{"formula": "CdZnS2", "sg": "P-4m2", "xc": "GGA-PBEsol", "unit-cell edge length a [angstrom]": 3.932, "lattice parameter c [angstrom]": 5.657, "density [g cm⁻³]": 4.592, "average distance from each atom to its closest neighbor [angstrom]": 2.382, "shortest Zn–neighbor distance in the first coordination shell [angstrom]": 2.340, "distance from zinc to the furthest atom in its first coordination sphere [angstrom]": 2.340}
{"formula": "Au₈O₃S", "sg": "No. 111", "xc": "MACE-MPA-0 (machine-learned potential)", "volume [A^3/atom]": 19.5}
{"formula": "Cd₂HgTe₃", "sg": "No. 21", "case": "(001)-plane biaxial strain: +3%", "xc": "Stillinger-Weber (force field)", "volume [A^3/atom]": 34.8}
{"formula": "Mg₄S₂SeTe", "sg": "No. 160", "xc": "GGA-PBE", "calculated minimum direct energy gap [eV]": 1.343}
{"formula": "CdZnO2", "sg": "P3m1", "case": "-1% biaxial strain in the (0001) plane", "xc": "GGA-PBEsol", "volume [A^3/atom]": 13.8}
{"formula": "InAl₅P₃As₃", "sg": "No. 8", "xc": "GFN1-xTB (tight binding)", "θD from the mean sound velocity [K]": 324.3}
{"formula": "α-SeBr", "case": "at 6 gigapascals", "xc": "MACE-MPA-0+D3(BJ) (machine-learned potential)", "volume [A^3/atom]": 24.6, "measured": "SeBr (Aea2) at ambient pressure: volume 31.48 Å³/atom (diffraction)"}
{"formula": "InAlO3", "sg": "P63/mmc", "case": "-0.5% biaxial strain in the (0001) plane", "xc": "GGA-PBEsol", "strain energy [meV per atom]": 0.665, "average in-plane stress (tensile positive) [GPa]": -1.691}
{"formula": "ZrTi₂Si₂Ge", "sg": "No. 65", "case": "at 10 gigapascals", "xc": "GGA-PBEsol", "volume [A^3/atom]": 14.7}
{"formula": "MgGeN₂", "sg": "No. 160", "xc": "PBE+D3(BJ)", "wavenumber of the lowest-lying optical phonon at the Brillouin zone centre (negative if imaginary) [cm-1]": 137.0}
{"formula": "MgAu3", "sg": "Cmmm", "xc": "PET-OMAD-S (machine-learned potential)", "formation energy [eV/atom]": -0.40}
{"formula": "Ga₂AlAs₃", "sg": "No. 44", "case": "+1.6% strain along the [010] axis, no transverse cell relaxation", "xc": "GGA-PBEsol", "me* [m₀]": 0.03}
{"formula": "SnO₂", "case": "2D slab", "xc": "CHGNet 0.3.0 (machine-learned potential)", "mean in-plane stiffness (2D Young's modulus) [N/m]": 93.02}
{"formula": "In3AlN4", "sg": "Pm", "case": "+3% biaxial strain in the (001) plane, other dimensions held", "xc": "LAK", "reciprocal of the direction-averaged inverse hole effective mass [m₀]": 0.314}
{"formula": "Mg₂Cd₃SeTe₄", "sg": "No. 8", "case": "+3% strain along the [010] axis, no transverse cell relaxation", "xc": "PET-OMat-S (machine-learned potential)", "strain energy [meV per atom]": 5.379, "σ (uniaxial, tension positive) [GPa]": 1.669}
{"formula": "Zn₃SeTe₂", "sg": "No. 119", "xc": "r²SCAN+rVV10+SOC", "elastic tensor component C33 [GPa]": 77.02, "elastic tensor component C44 [GPa]": 35.28, "Poisson's ratio (Hill)": 0.299, "longitudinal wave speed cL in a polycrystal [km s⁻¹]": 4.037, "shear sound speed (polycrystalline) [km s⁻¹]": 2.161, "θD from the mean sound velocity [K]": 242.0}